Simulation summary

Ni6Zn2C in Fm-3m was studied in PBEsol (remark: doubtful), where its e-ph coupling constant equals 0.059 and its electron mean free path at 300 K equals 33.32 nm. Within PBEsol, LuCu4Au in F-43m is found to have a Poisson's ratio (Voigt–Reuss–Hill average) of 0.346, a polycrystalline longitudinal sound velocity of 4.121 km s⁻¹, a vt (polycrystal) of 2.001 km s⁻¹ and an elastic-constant Debye temperature TD of 277.5 K. As measured, LuCu4Au (F-43m) has a Debye temperature of 265 K (polycrystal, calorimetric, relaxation calorimetry). InGaScAsS3 in Cm was studied in LDA, where its mixing enthalpy with respect to Cm Ga2ScAsS3 and Cm In2ScAsS3 equals 15.43 meV atom⁻¹. ZnCd3Te4 in R3m, #160 was studied in PBEsol, where its volume equals 32.6 Å^3/atom. InAl4N5 in R-3m (-0.8% biaxial strain in the (0001) plane) was studied in PBEsol, where its lowest ω_opt(Γ) (< 0 if imaginary) equals 118.9 cm-1, its direction-averaged lattice contribution to the thermal conductivity at 300 K equals 20.08 W m-1 K-1, its in-plane (⊥ c) lattice thermal conductivity at 300 K equals 23.83 W m-1 K-1, its κL,c(300 K) equals 12.57 W m-1 K-1 and its Tr(κL)/3 at 300 K with zero isotopic mass variance equals 20.10 W m-1 K-1. Within PBEsol, La2ZnPtO6 in R-3, #148 is found to have a volume of 12.3 Å^3/atom. Zn2PN3 in Cmc21 (-2% biaxial strain in the (010) plane) was studied in HSE06, where its calculated E_gap equals 4.33 eV. Experiment gives unstrained Zn2PN3 (Cmc21) a band gap of 3.7 eV (powder, diffuse reflectance). WS (tungsten monosulfide) in P-6m2, #187 was studied in PBEsol, where its lowest ω_opt(Γ) (< 0 if imaginary) equals 287.2 cm-1.